Calculated properties

DFT (PBEsol) gives 2H-LiNbS2 an a of 3.329 angstrom, a unit cell dimension c of 12.80 angstrom, a ρ of 4.435 g/cc and a mean distance to the closest neighbouring atom of 2.489 angstrom. In the lab, it shows a = 3.331, c = 12.9 Å. DFT (PBEsol) predicts that tetragonal BaO2 in I4/mmm (+2.4% biaxial strain in the (001) plane) has an a of 3.864 angstrom, a ρ of 5.644 g/cc, a mean distance to the closest neighbouring atom of 1.850 angstrom, a maximum distance from Ba to its first-shell neighbors of 2.830 angstrom and a strain perpendicular to the (001) plane of -1.164 %. In experiments on unstrained BaO2 (tetragonal, I4/mmm), a = 5.351 Å and the density is 5.43 g/cm³. DFT (PBEsol) predicts that anatase titanium dioxide in I41/amd (at 2.5 gigapascals) has an a of 3.766 angstrom, a unit cell dimension c of 9.469 angstrom, a ρ of 3.950 g/cc, a mean distance to the closest neighbouring atom of 1.923 angstrom, a minimum first-shell coordination distance d_min of O of 1.923 angstrom and a maximum distance from O to its first-shell neighbors of 1.977 angstrom. Experimentally, TiO2 (anatase, I41/amd) at ambient pressure has a = 3.78, c = 9.51 Å (300 K) and a density of 3.9 g/cm³. DFT (PBEsol) predicts that rock-salt lanthanum monosulfide (at 1.5 gigapascals) has an a of 5.774 angstrom, a ρ of 5.898 g/cc, a mean distance to the closest neighbouring atom of 2.887 angstrom, a minimum first-shell coordination distance d_min of La of 2.887 angstrom, a maximum distance from La to its first-shell neighbors of 2.887 angstrom and a ΔV/V_0 of -1.582 %. When LaS (cubic, Fm-3m) at ambient pressure is measured, a = 5.854 Å and the density is 5.75 g/cm³. DFT (PBEsol) predicts that LaI in P63/mmc has an a of 3.912 angstrom, a unit cell dimension c of 9.445 angstrom, a ρ of 7.052 g/cc and a mean distance to the closest neighbouring atom of 3.268 angstrom. When it is measured, a = 3.929, c = 9.712 Å (diffraction). DFT (PBEsol) gives Nb2AlC MAX phase in P63/mmc an a of 3.091 angstrom, a unit cell dimension c of 13.84 angstrom, a ρ of 6.518 g/cc, a mean distance to the closest neighbouring atom of 2.340 angstrom, a minimum first-shell coordination distance d_min of C of 2.169 angstrom and a maximum distance from C to its first-shell neighbors of 2.169 angstrom. Experimentally, it has a = 3.106 Å (powder, X-ray diffraction) and a density of 6.34 g/cm³ (polycrystal). DFT (PBEsol) gives NbWAlC in P63mc an a of 3.040 angstrom, a unit cell dimension c of 13.65 angstrom, a ρ of 9.600 g/cc and a mean distance to the closest neighbouring atom of 2.289 angstrom. DFT (PBEsol) predicts that half-Heusler MgNiSb in F-43m has an a of 6.012 angstrom, a ρ of 6.258 g/cc and a mean distance to the closest neighbouring atom of 2.603 angstrom. As measured, MgNiSb (F-43m) has a = 6.04 Å. DFT (PBEsol) predicts that wurtzite gallium nitride in P63mc ((0001) plane strained biaxially by -1%) has an a of 3.151 angstrom, a unit cell dimension c of 5.212 angstrom, a ρ of 6.205 g/cc, a mean distance to the closest neighbouring atom of 1.934 angstrom, a minimum first-shell coordination distance d_min of Ga of 1.934 angstrom and a maximum distance from Ga to its first-shell neighbors of 1.949 angstrom. As measured, unstrained GaN (hexagonal, P63mc) has a = 3.189, c = 5.182 Å (300 K). As measured, unstrained GaN (wurtzite, P63mc) has a density of 6.15 g/cm³ (300 K). DFT (PBEsol) gives Au2Pb in Fd-3m an a of 7.954 angstrom, a ρ of 15.87 g/cc and a mean distance to the closest neighbouring atom of 2.974 angstrom. Measurements on it find a = 7.96 Å (295 K, powder X-ray diffraction). DFT (PBEsol) gives InGaN2 in P-4m2 (+1.2% uniaxial strain along [001]) an a of 3.319 angstrom, a unit cell dimension c of 4.834 angstrom, a ρ of 6.626 g/cc, a mean distance to the closest neighbouring atom of 2.015 angstrom, a minimum first-shell coordination distance d_min of Ga of 1.974 angstrom and a maximum distance from Ga to its first-shell neighbors of 1.974 angstrom. r2SCAN meta-GGA predicts that Na2HgO2 in I4/mmm has an a of 3.381 angstrom, a unit cell dimension c of 13.35 angstrom, a ρ of 6.062 g/cc and a mean distance to the closest neighbouring atom of 2.119 angstrom. Measurements on it find a = 3.42, c = 13.32 Å (diffraction). DFT (PBEsol) gives rock-salt TiN in Fm-3m (at 4.5 GPa) an a of 4.184 angstrom, a ρ of 5.612 g/cc, a mean distance to the closest neighbouring atom of 2.092 angstrom, a minimum first-shell coordination distance d_min of N of 2.092 angstrom, a maximum distance from N to its first-shell neighbors of 2.092 angstrom and a ΔV/V_0 of -1.443 %. Experiment gives TiN (Fm-3m) at ambient pressure a = 4.239 Å (293 K). Experiment gives TiN (cubic, Fm-3m) at ambient pressure a density of 5.44 g/cm³ (theoretical (X-ray) density). DFT (PBEsol) gives cubic antiperovskite Ca3NSb an a of 4.803 angstrom, a ρ of 3.836 g/cc, a mean distance to the closest neighbouring atom of 2.601 angstrom, a minimum first-shell coordination distance d_min of Ca of 2.402 angstrom and a maximum distance from Ca to its first-shell neighbors of 2.402 angstrom. When it is measured, a = 4.854 Å (powder X-ray diffraction). DFT (PBEsol) gives rock-salt AgCl in Fm-3m (at 4 GPa) an a of 5.340 angstrom, a ρ of 6.250 g/cc, a mean distance to the closest neighbouring atom of 2.670 angstrom, a minimum first-shell coordination distance d_min of Ag of 2.670 angstrom, a maximum distance from Ag to its first-shell neighbors of 2.670 angstrom and a ΔV/V_0 of -5.844 %. Measurements on AgCl (cerargyrite, Fm-3m) at ambient pressure find a density of 5.6 g/cm³. Measurements on AgCl (cubic, Fm-3m) at ambient pressure find a = 5.55 Å. DFT (PBEsol) predicts that Lu in P63/mmc (at 0.5 GPa) has an a of 3.435 angstrom, a unit cell dimension c of 5.335 angstrom, a ρ of 10.66 g/cc, a mean distance to the closest neighbouring atom of 3.324 angstrom, a minimum first-shell coordination distance d_min of Lu of 3.324 angstrom and a maximum distance from Lu to its first-shell neighbors of 3.435 angstrom. In the lab, Lu (P63/mmc) at ambient pressure shows a density of 9.841 g/cm³ (298 K). In the lab, Lu (cph, P63/mmc) at ambient pressure shows a = 3.5, c = 5.55 Å. DFT (PBEsol) predicts that rutile tin dioxide (TiO2 (rutile) type input geometry) has an a of 4.770 angstrom, a unit cell dimension c of 3.213 angstrom, a ρ of 6.846 g/cc, a mean distance to the closest neighbouring atom of 2.066 angstrom and a shortest Sn–X distance (X any atom) of 2.066 angstrom. When SnO2 (P42/mnm) is measured, a = 4.738, c = 3.188 Å (rutile, 299 K, X-ray diffraction) and the density is 6.9 g/cm³ (cassiterite, average for mineral). r2SCAN meta-GGA predicts that cristobalite-type boron phosphate ((001) plane strained biaxially by +0.5%) has an a of 4.376 angstrom, a unit cell dimension c of 6.643 angstrom, a ρ of 2.762 g/cc, a mean distance to the closest neighbouring atom of 1.475 angstrom, a minimum first-shell coordination distance d_min of O of 1.464 angstrom and a strain perpendicular to the (001) plane of -0.277 %. Experiment gives BPO4 (tetragonal, I-4) a = 4.338, c = 6.651 Å (hydrothermally grown) and a density of 2.807 g/cm³ (X-ray density, hydrothermally grown). DFT (PBEsol) predicts that B2 AuZn in Pm-3m (at 20 gigapascals) has an a of 3.020 angstrom, a ρ of 15.81 g/cc, a mean distance to the closest neighbouring atom of 2.616 angstrom, a minimum first-shell coordination distance d_min of Au of 2.616 angstrom, a maximum distance from Au to its first-shell neighbors of 2.616 angstrom and a ΔV/V_0 of -10.01 %. Experiment gives AuZn (CsCl type (B2), Pm-3m) at ambient pressure a = 3.152 Å. DFT (PBEsol) gives antifluorite potassium selenide in Fm-3m (at 2 gigapascals) an a of 7.358 angstrom, a ρ of 2.621 g/cc, a mean distance to the closest neighbouring atom of 3.186 angstrom, a minimum first-shell coordination distance d_min of K of 3.186 angstrom, a maximum distance from K to its first-shell neighbors of 3.186 angstrom and a ΔV/V_0 of -8.704 %. Measurements on K2Se (Fm-3m) at ambient pressure find a = 7.676 Å (diffraction). Measurements on K2Se (cubic, Fm-3m) at ambient pressure find a density of 2.29 g/cm³ (298 K). DFT (PBEsol) predicts that rhombohedral lanthanum aluminate in R-3c ((0001) plane strained biaxially by +1%) has an a of 5.413 angstrom, a unit cell dimension c of 13.00 angstrom, a ρ of 6.461 g/cc, a mean distance to the closest neighbouring atom of 2.029 angstrom, a minimum first-shell coordination distance d_min of Al of 1.914 angstrom and a maximum distance from Al to its first-shell neighbors of 1.914 angstrom. Experimentally, unstrained LaAlO3 (perovskite, R-3c) has a = 3.791 Å (298 K, pseudo-cubic). Experimentally, unstrained LaAlO3 (pseudocubic perovskite, R-3c) has a density of 6.51 g/cm³ (single crystal, 298 K). DFT (PBEsol) predicts that rock-salt lanthanum monotelluride in Fm-3m ((111) plane strained biaxially by -3%) has an a of 6.369 angstrom, a ρ of 6.880 g/cc, a mean distance to the closest neighbouring atom of 3.184 angstrom, a minimum first-shell coordination distance d_min of La of 3.184 angstrom, a maximum distance from La to its first-shell neighbors of 3.184 angstrom and a strain perpendicular to the (111) plane of 4.753 %. In experiments on unstrained LaTe (Fm-3m), a = 6.436 Å (diffraction). In experiments on unstrained LaTe (cubic, Fm-3m), the density is 6.68 g/cm³ (theoretical density). DFT (PBEsol) predicts that thallium bismuth sulfide in R-3m (at 2 gigapascals) has an a of 4.040 angstrom, a unit cell dimension c of 21.34 angstrom, a ρ of 7.884 g/cc, a mean distance to the closest neighbouring atom of 2.874 angstrom, a minimum first-shell coordination distance d_min of Bi of 2.810 angstrom and a maximum distance from Bi to its first-shell neighbors of 2.810 angstrom. When TlBiS2 (R-3m) at ambient pressure is measured, a = 4.104, c = 21.872 Å (295 K, diffraction). DFT (PBEsol) predicts that NaInSe2 in R-3m (+1.2% biaxial strain in the (0001) plane) has an a of 4.017 angstrom, a unit cell dimension c of 20.67 angstrom, a ρ of 5.101 g/cc, a mean distance to the closest neighbouring atom of 2.834 angstrom, a minimum first-shell coordination distance d_min of In of 2.774 angstrom and a maximum distance from In to its first-shell neighbors of 2.774 angstrom. When unstrained NaInSe2 (R-3m) is measured, a = 3.972, c = 20.89 Å (powder, X-ray diffraction).